When MnS2 (Pa-3) is measured, the volume is 18.76 Å³/atom (diffraction). At the DFT (PBEsol) level, manganese disulfide [Fd-3m] shows a V/N of 17 Å^3/atom.
At the SevenNet-l3i5 (machine-learned potential) level, Sr2RuSnO6 [C2/m] (+3% uniaxial strain parallel to [001]) shows a V/N of 13 Å^3/atom.
Experiment gives MnZn3 (Pm-3m) a volume of 14.38 Å³/atom (diffraction). According to DFT (PBEsol), L12 MnZn3 [Pm-3m] (remark: not the ground state) has a V/N of 13 Å^3/atom.
According to PBE+D3(BJ), ScTaSe2Te2 [P3m1] has a V/N of 25 Å^3/atom.
Measurements on Ga3PO7 (R3m) find a volume of 11.06 Å³/atom (293 K, diffraction). At the DFT (PBE) level, Ga3PO7 [R3m] shows a V/N of 12 Å^3/atom.
At the DFT (PBE) level, AlB2-type niobium diboride [P6/mmm] shows a V/N of 9 Å^3/atom.
At the DFT (PBEsol) level, Ni3Au3Sn2 [Pm] ((001) biaxial strain, ε = +0.5%) shows a V/N of 15 Å^3/atom.
According to optB88-vdW, Cd3HgTe4 [Pm] (-3% uniaxial strain parallel to [010]) has a V/N of 37 Å^3/atom.